[SCAN] monoclinic Mg8ZnCdO10 in C2/m, monoclinic (remark: doubtful: it includes the strain energy of another functional's geometry): heat of formation = -2.70 eV/atom
[DFT-PBEsol] BaSrCoNiO5 in Pmmm (remark: doubtful: it includes the strain energy of another functional's geometry): heat of formation = -1.79 eV/atom
[MACE-MPA-0 (machine-learned potential)] rhombohedral Sc4InN5 in R-3m, rhombohedral: heat of formation = -1.50 eV/atom
[DFT-PBEsol] cubic MgZnAl4O8 in F-43m, cubic: heat of formation = -2.85 eV/atom
[DFT-PBE] tetragonal Cd5Se4Te in I-4m2, tetragonal: heat of formation = -0.58 eV/atom
[MACE-MPA-0 (machine-learned potential)] 3R-NbS2 (remark: doubtful: it includes the strain energy of another functional's geometry): heat of formation = -1.02 eV/atom; vs measured: NbS2 (phase not stated): formation enthalpy -356 kJ/mol (298.15 K)
[DFT-PBEsol] TaMo3N4 in P-6m2: heat of formation = -0.80 eV/atom
[PET-OMat-S (machine-learned potential)] monoclinic AuCoNi2Sn4 in P2/m, monoclinic: heat of formation = -0.18 eV/atom
[DFT-PBEsol] orthorhombic CoNiGeSi in Pmc21, orthorhombic: heat of formation = -0.48 eV/atom
[DFT-PBEsol] orthorhombic SrCaTiMnO6 in Pmmm, orthorhombic: heat of formation = -2.82 eV/atom
[MACE-MPA-0+D3(BJ) (machine-learned potential)] LaLu5ScAlO12 in Cm: heat of formation = -3.73 eV/atom
[DFT-PBEsol] Bi2BrI3Cl2, 2D sheet: heat of formation = -0.81 eV/atom
[MACE-MPA-0+D3(BJ) (machine-learned potential)] Li4CaN2 in I41/amd: heat of formation = -0.64 eV/atom
[DFT (LDA)] orthorhombic Y2ScAl2In3N8 in Cmm2, orthorhombic (remark: doubtful: it includes the strain energy of another functional's geometry): heat of formation = -1.07 eV/atom
[DFT-PBEsol] hexagonal LiCdSn in P63/mmc, hexagonal: heat of formation = -0.19 eV/atom
[DFT-PBE] rhombohedral ZrSn3S8 in R-3m, rhombohedral: heat of formation = -0.63 eV/atom
[DFT-PBE] trigonal Al2AsBi in P3m1, trigonal (remark: doubtful: it includes the strain energy of another functional's geometry): heat of formation = -0.13 eV/atom
[DFT-PBEsol] cubic ZnCd3Te4 in P-43m, cubic: heat of formation = -0.25 eV/atom
[DFT-r2SCAN] monoclinic InAlAs2 in Cm, monoclinic: heat of formation = -0.49 eV/atom
[DFT-r2SCAN] monoclinic MgCdZn2O4 in Pm, monoclinic (remark: doubtful: it includes the strain energy of another functional's geometry): heat of formation = -1.80 eV/atom
[RPBE] WMoO6 in Pc (remark: doubtful: it includes the strain energy of another functional's geometry): heat of formation = -1.95 eV/atom
[SevenNet-0 (machine-learned potential)] fergusonite LaNbO4 (remark: doubtful): heat of formation = -3.14 eV/atom
[DFT (LDA)] Ga2AlAs3 in I-4m2 (remark: doubtful: it includes the strain energy of another functional's geometry): heat of formation = -0.34 eV/atom
[LAK] LaGaO3 in I4/mcm (remark: doubtful: it includes the strain energy of another functional's geometry): heat of formation = -3.04 eV/atom
[DFT-PBE] GaAlPSb in R3m: heat of formation = -0.28 eV/atom
[DFT (LDA)] hexagonal VSi2 (remark: doubtful: it includes the strain energy of another functional's geometry): heat of formation = -0.56 eV/atom; vs measured: formation enthalpy -0.422 eV/atom (298 K, Knudsen effusion mass spectrometry)
[MS2] NaCl-type LiF (remark: doubtful: it includes the strain energy of another functional's geometry): heat of formation = -2.98 eV/atom; vs measured: formation enthalpy -616 kJ/mol (298 K)
[DFT-PBEsol] trigonal Pb3S2Se in P-3m1, trigonal: heat of formation = -0.55 eV/atom
[MACE-MPA-0+D3(BJ) (machine-learned potential)] monoclinic ZrTiO4 in C2/m, monoclinic: heat of formation = -3.33 eV/atom; vs measured: ZrTiO4 (alloy, Pbcn): formation enthalpy -2024 kJ/mol, or -3.496 eV/atom (298.15 K, oxide-melt solution calorimetry)
[DFT-r2SCAN] ThFe3 in R-3m (remark: doubtful: it includes the strain energy of another functional's geometry): heat of formation = 0.08 eV/atom
[vdW-DF-C09] Zr2SSe2Te in Pm, sheet, 1 layer (remark: doubtful: it includes the strain energy of another functional's geometry): heat of formation = -1.29 eV/atom
[DFT-PBEsol] rhombohedral Nb2Cd3Sb3P in R3m, rhombohedral: heat of formation = 0.18 eV/atom